With PBE+D3(BJ), we obtain for GeSSe (P2_1/m) a mean distance from the Ge site to its 6 nearest neighbours of 2.495 Å.

Calculations on MnFe3Pt2Pd2 (Pmmm) with DFT-LDA yield a net moment of 1.61 μB per atom.

Calculations on Hf4Ta2CN5 (P-3m1) with PW91 yield a density of states within about 0.4 eV of the Fermi level of 0.246 states/eV per atom.

With GGA-PBE, we obtain for cubic barium lead oxide (Pm-3m) a volume of 17.0 Å³ per atom. In the lab, BaPbO3 (C2/m) shows a volume of 15.47 Å³/atom (diffraction).

With GGA-PBEsol, we obtain for CuCo2Ni (P-6m2) a net moment of 0.98 μB per atom.

Calculations on TaWNbP3 (Cm) with GGA-PBEsol yield a density of states within about 0.2 eV of the Fermi level of 0.356 states/eV per atom.

Calculations on Ti4Ge3C (P-43m) with DFT-LDA yield a lowest optical phonon at the zone centre (negative if imaginary) of -84.86 cm⁻¹.

Calculations on HfGeNb2O8 (Pmm2) with r2SCAN+rVV10 yield an energy of formation of -2.65 eV per atom.

Calculations on MnFe2Ni9 (P4/mmm) (+3% biaxial strain in the (110) plane) with GGA-PBEsol yield a density of states within about 0.4 eV of the Fermi level of 0.826 states/eV per atom, a spin polarisation near the Fermi level of -39.89 %, a largest spin moment on one atom of 3.188 μB, an energy relative to the unstrained cell of 24.03 meV/atom and a mean in-plane stress, positive in tension of 11.95 GPa.

Calculations on HgZnS2 (P3m1) (P3m1 order with 12% unlike pairs) with GGA-PBEsol yield a volume of 22.2 Å³ per atom.

Calculations on InAlPAs (R3m) (+2% biaxial strain in the (10-10) plane) with HSE06@PBE yield a calculated smallest direct gap of 1.138 eV.

With GGA-PBEsol, we obtain for an atomically thin sheet of NbSSe (+3% biaxial strain in its plane) (remark: doubtful) a work function of 5.93 eV.